Simulation summary

* cubic Sr2Si, (001)-plane biaxial strain: +0.8%: vdW-DF-cx volume 36.5 Å³/atom; vs measured: unstrained Sr2Si (Pnma): volume 33.35 Å³/atom (diffraction)